Crystal, Space group, Case, Method, Remark, Result, lab value
MnPd2Sn, Fm-3m, -, optPBE-vdW, -, volume per atom 16.7 Å³ per atom, volume = 16.25 Å³/atom (diffraction)
rhombohedral AsScSeTe2, R-3m, -, rVV10, -, incompressibility 35 GPa, -
rhombohedral Mg2SeTe, R-3m, at 1 gigapascals, GGA-PBEsol, doubtful, "mean phonon thermal conductivity κ_ph at a temperature of 300 K 3.457 W/m-K; κ_lat ⊥ c at 300 K 3.358 W/m-K; lattice thermal conductivity in the c direction at 300 K 3.654 W/m-K; κ_l,avg (300 K, no isotope scattering) 3.513 W/m-K", -
rhombohedral GaB3N3P, R3m, -, PET-OMat-S (machine-learned potential), -, heat of formation -0.45 eV atom⁻¹, -